When SnHf₂SSe₅ [P3m1, #156] is calculated with PET-OMAD-S+D3(BJ) (machine-learned potential) (remark: without LO-TO splitting), the top zone-centre optical mode is 294 cm-1.
When Ge₃Sn₂SeTe₄ [Imm2, #44] is calculated with PET-MAD-S 1.6 (machine-learned potential) (remark: without LO-TO splitting), the top zone-centre optical mode is 168 cm-1.
When GeBi₂Te₄ [I4̄m2, #119] is calculated with SevenNet-l3i5 (machine-learned potential) (remark: without LO-TO splitting), the top zone-centre optical mode is 107 cm-1. Experiment gives GeBi2Te4 (R-3m) a highest zone-centre phonon of 159.8 cm⁻¹ (single crystal, 4 K, Raman scattering).
When Cd₂PdK₂Cl₈ [C2/m, #12] is calculated with PET-OMat-S (machine-learned potential) (remark: without LO-TO splitting), the top zone-centre optical mode is 324 cm-1.
When ZnCu₂Hf [P4/mmm, #123] (cell parameters taken from TiCu₂Zn) is calculated with hybrid DFT (HSE06) (remark: without LO-TO splitting), the top zone-centre optical mode is 234 cm-1.
When Sn₄CuNi₂ [R3̄m, #166] is calculated with DFT (PBEsol) (remark: without LO-TO splitting), the top zone-centre optical mode is 231 cm-1.
We ran MACE-MPA-0 (machine-learned potential) on Sn₄FeSc₂Ge₂ [I4/mmm, #139] (remark: without LO-TO splitting) and found that its top zone-centre optical mode is 230 cm-1.
When WInN₃ [Pmc2₁, #26] is calculated with PET-MAD-S 1.6 (machine-learned potential) (remark: without LO-TO splitting), the top zone-centre optical mode is 924 cm-1.